Computed values

Compound, Symmetry, System, Theory, Remark, Calculated Eg (direct) [eV], observed
Ge1 Se1 Sn1 Te1, No. 26, "two-dimensional crystal, 4-layer stack", HSE06@PBE, -, 1.171, -
As1 In3 Sb2 (100), No. 44, film 9.2 angstroms in thickness, HSE03, -, 1.155, -
Hf1 O2 (100), No. 137, film 16.0 angstroms in thickness, HSE06@PBE, -, 5.425, "bulk Hf1 O2 (monoclinic, P21/c): smallest direct gap 5.61 eV (powder, 300 K, diffuse reflectance)"
zincblende AlP, -, -, HSE06@PBE, -, 4.147, "smallest direct gap 3.63 eV (zincblende, at zone centre, extrapolated to 0 K)"
Br3 Cl3 Cs1 K1 Pt1 (11-20), No. 160, film 15.0 angstroms in thickness, HSEsol, -, 2.762, -
S1 Se1 Sn1, No. 12, -, r2SCAN, -, 1.291, -
corundum-type Ga2O3 (0001), -, film 6.7 angstroms in thickness, r2SCAN, -, 3.754, "bulk Ga2O3 (α (corundum), R-3c): smallest direct gap 5.3 eV"
rutile (TiO2), -, -, PBE, -, 1.871, smallest direct gap 3.2 eV (rutile)
ordered In0.5Ga0.5Sb (100), No. 31, film 8.8 angstroms in thickness, PBEsol, -, 1.255, "bulk In0.5Ga0.5Sb (alloy, F-43m): band gap 0.43 eV"
Ge1 Sb2 Te4, No. 160, "two-dimensional crystal, number of layers: 1", HSE06, -, 0.758, -
Al1 As3 Ga2, No. 156, -, HSE06@PBE, -, 1.182, -
N2 Si1 Zn1, No. 166, -, GLLB-SC, -, 4.449, -
Cd1 Hg1 Te3 Zn1, -, "film with its surfaces parallel to the (010) planes, ~9 Å thick ({100} of the parent tetragonal lattice), outermost Te replaced by S", PBE, -, 0.640, -
Ba1 Cl1 H1, -, "film with its surfaces parallel to the (100) planes, thickness ~9 Å, Ca replacing the outermost Ba atoms", PBE+D3(BJ), -, 3.997, -
CuCl, -, "(110) film, about 9 Å thick, with Br for the outermost Cl", MS2, -, 1.248, -
Al1 Cu3 In2 O6, -, "film with its surfaces parallel to the (100) planes, ≈14-Å-thick layer, indices in the ordered crystal's lattice basis", PBE, doubtful: the gap is so narrow that the bands may be crossed or inverted, 0.090, -
ordered In0.25Ga0.75Se, No. 11, "two-dimensional crystal, number of layers: 1", HSE06@PBE, -, 2.690, -
As1 In2 N1 (11-20), No. 160, film 5.8 angstroms in thickness, LDA, -, 0.620, -
zinc-blende InP, F-43m, "(110) surface, 6.2 Å film", HSE06@PBE, -, 1.745, "bulk InP (cubic (-43m), F-43m): band gap 1.35 eV"
B1 Nb1 O4 (110), No. 141, film 4.4 angstroms in thickness, HSE06@PBE, -, 4.556, -
As1 Ga1, -, "film with its surfaces parallel to the (110) planes, thickness ~8 Å, N replacing the outermost As atoms", LDA, doubtful: the gap is so narrow that the bands may be crossed or inverted, 0.100, -
Mo1 S1 Te1, No. 164, "two-dimensional crystal, 2-layer stack", HSE06, -, 1.941, -
GaPO4, I-4, "(100) surface, 7.4 Å film", SCAN, -, 3.676, bulk GaPO4 (P3121): band gap 7.1 eV
2H β-GaSe, -, "two-dimensional crystal, 4-layer stack", LAK, -, 1.977, "bulk GaSe (P63/mmc): smallest direct gap 1.97 eV (powder, diffuse reflectance)"
Se2 Sn1 Zn1, No. 160, "two-dimensional crystal, 2-layer stack", PBE, -, 0.784, -
Bi2 Ge1 Se1 Te3, No. 160, "two-dimensional crystal, 2-layer stack", LAK, doubtful: the gap is so narrow that the bands may be crossed or inverted, 0.117, -
layered LiMoO2 (11-20), No. 166, film 5.5 angstroms in thickness, PBEsol, doubtful: the gap is so narrow that the bands may be crossed or inverted, 0.158, -
ordered Sc0.75Al0.25N (010), No. 12, film 7.7 angstroms in thickness, HSEsol, -, 1.605, -
tetradymite-type Bi2Se2Te, -, "two-dimensional crystal, 3-layer stack", PBE+D3(BJ), -, 0.629, "bulk Bi2Se2Te (alloy, R-3m): band gap 0.25 eV (ARPES at 10-80 K)"
sinoite (Si2N2O), -, "(110) face, film 14.2 angstroms in thickness", PBE, -, 3.825, -
ordered Hf0.5Zr0.5O2, No. 14, -, PBE, -, 3.665, -
H1 Li4 N1, -, "film with its surfaces parallel to the (001) planes, thickness ≈ 10 Å", PBE0@PBE, -, 2.771, -